DFT results

PBEsol predicts that a sheet of MoSnS2Te2 (on the lattice of MoReS2Te2) has an average nearest-neighbor distance of 2.558 angstrom, a thickness excluding van der Waals radii of 4.673 angstrom and an avg. NN distance at the Sn site (3 neighbors) of 2.460 angstrom.
As measured, unstrained MnTe (P63/mmc) has a band gap of 1.27 eV. PBE gives hexagonal manganese monotelluride (P6$_{3}$/mmc) (+2.25% shear, axes [11-20] and [0001]) a calculated E$_{g}$ of 0.00 eV.
mBJ gives orthorhombic Ca2 Cl2 O1 (Cmmm) a conduction-band effective mass of 1.15 mₑ.
PET-MAD-S 1.6 (machine-learned potential) gives trigonal Mg2 O3 Zn1 (P-3m1) (+0.5% biaxial strain parallel to (11-20)) an atomic volume of 9.5 Å³/atom.
Measurements on GaN (P63mc) find a volume of 11.52 Å³/atom (diffraction). PBE gives zinc-blende gallium mononitride (F-43m) an atomic volume of 11.8 Å³/atom.
AM05 predicts that cubic strontium copper tungstate (Fm-3m) (remark: doubtful: it includes the strain energy of another functional's geometry) has an E$_{form}$ of -2.32 eV/atom.
In experiments on unstrained ZrV2 (Fd-3m), the volume is 17.23 Å³/atom (diffraction). PBEsol gives C15 ZrV$_{2}$ (Fd-3m) (-0.5% biaxial strain parallel to (110)) an atomic volume of 15.9 Å³/atom.
vdW-DF-C09 gives GaBNSb (Pmm2) an atomic volume of 16.6 Å³/atom.
PBE+D3(BJ) predicts that trigonal S4 Sn1 Ti1 (P-3m1) (-1.2% biaxial strain parallel to (0001)) has a lattice parameter along the a axis of 3.488 angstrom, a lattice parameter c of 11.44 angstrom, a density of 4.062 g/cm³, an average nearest-neighbor distance of 2.487 angstrom, a distance from sulfur to the closest atom in its first coordination shell of 2.439 angstrom and a maximum first-shell S–neighbour separation r$_{max}$ of 2.535 angstrom.
PBE+U gives monoclinic Co1 Mn2 O7 P1 (Cm) an E$_{form}$ of -2.03 eV/atom.
GFN1-xTB (tight binding) predicts that zinc-blende SiGe has an atomic volume of 23.1 Å³/atom.
PBE predicts that rhombohedral Co3 Ru1 Si4 (R3) (-1.5% biaxial strain parallel to (0001)) has a magnetization M of 0.12 μB per atom.
PBEsol predicts that cubic barium dihydride (Fm-3m) has a calculated E$_{g}$ of 1.08 eV.
HSE06@PBE predicts that GaB3N2P2 (Pmm2) has a calculated E$_{g}$ (direct) of 1.226 eV.
vdW-DF gives tetragonal Al2 La3 O9 Ti1 (P4/mmm) (+2% uniaxial strain parallel to [110]) a magnetization M of 0.05 μB per atom.
HSE06 predicts that rhombohedral Bi2 S3 Sb2 Te3 (R3m) (+1% biaxial strain parallel to (001)) has a calculated E$_{g}$ of 0.54 eV.